DFT results

Compound	Symmetry	observed	Method	Volume per atom [Å^3/atom]
Sr2Cu2CoO2Se2	#139	volume = 16.72 Å³/atom (298 K, diffraction)	r2SCAN	16.6